With r2SCAN, we obtain for Li2PNO2 [Cmc21] (+2% biaxial strain in the (010) plane) (remark: without LO-TO splitting) a highest zone-center phonon of 1089 cm⁻¹.

Calculations on cubic Mg2Pb [Fm-3m] (under uniaxial strain of +1% in the [110] direction) with PBEsol (remark: without LO-TO splitting) yield a highest zone-center phonon of 206 cm⁻¹.

With r2SCAN+rVV10, we obtain for 1T-HfS2 [P-3m1] (remark: without LO-TO splitting) a highest zone-center phonon of 335 cm⁻¹. When it is measured, the highest zone-centre phonon is 340.2 cm⁻¹ (1T, 300 K, Raman scattering).

With PBE+D3(BJ), we obtain for zinc-blende GaP [F-43m] (remark: without LO-TO splitting) a highest zone-center phonon of 362 cm⁻¹. Measurements on it find a highest zone-centre phonon of 365 cm⁻¹ (zincblende, quoted experimental phonon frequency).

With PBEsol, we obtain for trigonal CsTlSnF6 [P3m1] (remark: without LO-TO splitting) a highest zone-center phonon of 541 cm⁻¹.

With PET-OMat-S (machine-learned potential), we obtain for NiAs2 [C2/c] (remark: without LO-TO splitting) a highest zone-center phonon of 299 cm⁻¹.

Calculations on trigonal ordered Hg0.125Cd0.875S0.75Te0.25 [P3m1] with Stillinger-Weber (force field) (remark: without LO-TO splitting) yield a highest zone-center phonon of 368 cm⁻¹.

With PBE, we obtain for TiHfCN [P4/mmm] (-1% biaxial strain in the (001) plane) (remark: without LO-TO splitting) a highest zone-center phonon of 622 cm⁻¹.

With SevenNet-0+D3(BJ) (machine-learned potential), we obtain for tetragonal HfZrGeTiO8 [I-4] (remark: without LO-TO splitting) a highest zone-center phonon of 739 cm⁻¹.

Calculations on HfTa2MoC4 [Pmm2] with PET-OMAD-S (machine-learned potential) (remark: without LO-TO splitting) yield a highest zone-center phonon of 695 cm⁻¹.

Calculations on monoclinic HfSSe [C2/m] (at p = 6 GPa) with r2SCAN+rVV10 (remark: without LO-TO splitting) yield a highest zone-center phonon of 334 cm⁻¹.

Calculations on AgCo2Sn [Pmm2] with MACE-MPA-0 (machine-learned potential) (remark: without LO-TO splitting) yield a highest zone-center phonon of 215 cm⁻¹.

Calculations on tetragonal ordered Cd0.5Zn0.5S [P-4m2] with PET-OMAD-S (machine-learned potential) (remark: without LO-TO splitting) yield a highest zone-center phonon of 304 cm⁻¹.

Calculations on tetragonal AlPS4 [P-42c] with PBE+D3(BJ) (remark: without LO-TO splitting) yield a highest zone-center phonon of 583 cm⁻¹.

With PET-OMat-S+D3(BJ) (machine-learned potential), we obtain for monoclinic InAsAlN3 [P2_1] (remark: without LO-TO splitting) a highest zone-center phonon of 789 cm⁻¹.

Calculations on monoclinic ordered Zr0.25Ti0.75O2 [P2/m] (under biaxial strain of -3% in the (010) plane) with PBEsol (remark: without LO-TO splitting) yield a highest zone-center phonon of 845 cm⁻¹.